formula  space group  system  functional  remark  result  observed
Cu2CdSnTe4  I-42m  +1.6% uniaxial strain along [001], other dimensions held  MACE-MPA-0 (machine-learned potential)  without LO-TO splitting  highest Γ-point phonon frequency 168 cm⁻¹  unstrained Cu2CdSnTe4 (I-42m): highest zone-centre phonon = 196 cm⁻¹ (powder, Raman)
Al2BAs3  P3m1  -  r2SCAN  without LO-TO splitting  highest Γ-point phonon frequency 635 cm⁻¹  -
Ba2MgIn3 intermetallic  Cm  -  r2SCAN  -  lattice constant a 12.29 Å; unit-cell edge length b 5.235 Å; unit-cell edge length c 8.633 Å; calculated density 5.385 g/cc; average nearest-neighbor distance ⟨d_NN⟩ 3.210 Å; interaxial angle β in the conventional cell 134.4 deg  -
niobium rhodium germanide NbRhGe  F-43m  uniaxial ε_[110] = +1.5%, ε_⊥ = 0  r2SCAN  -  energy difference ΔE with respect to the unstrained lattice 3.452 meV atom⁻¹; uniaxial stress (tension positive) 4.417 GPa  -
AgGeSeS2  C2/m  +3% equibiaxial strain in (001)  rVV10  -  cell volume per atom 24.4 Å³/atom  -
FrRbSe2S2  C2/m  -  r2SCAN  doubtful: it relaxed to a cell whose proportions differ from the given one's by over 8%  density of states within about 0.4 eV of the Fermi energy 0.543 states/eV per atom; frequency of the highest optical mode at Γ in the computed cell 421.3 cm⁻¹  -
Ta2VMnCo2 intermetallic  C2/m  -  PBEsol  -  density of states within about 0.2 eV of the Fermi energy 1.258 states/eV per atom; spin polarization around the Fermi energy -9.51 %; G_H 111.4 GPa; isotropic Young's modulus in the Voigt–Reuss–Hill (VRH) scheme 290.9 GPa; highest spin magnetic moment among all atomic sites 0.754 μB; VRH Poisson's ratio 0.305  -
cadmium orthogermanate  I-42m  -  PBEsol+D3(BJ)  -  cell volume per atom 15.7 Å³/atom  Cd2GeO4 (Pnma): volume = 13.54 Å³/atom (diffraction)
palladium tin germanide Pd8SnGe  C2/m  -  r2SCAN  -  minimum optical phonon frequency ω_min at the Γ point (imaginary modes negative) 61.81 cm⁻¹  -
W2SnS3Se3  Cm  +1.6% equibiaxial strain in (001)  r2SCAN+D3(BJ)  -  energy difference ΔE with respect to the unstrained lattice 6.036 meV atom⁻¹; average in-plane normal stress (+ tensile, − compressive) 2.756 GPa  -
Ba3HfTi2P6  C2/m  -  PBEsol  -  heat of formation -1.03 eV/atom  -
chalcopyrite magnesium germanium phosphide  -  +0.8% strain applied along the [001] axis  r2SCAN  -  static relative permittivity 10.6  -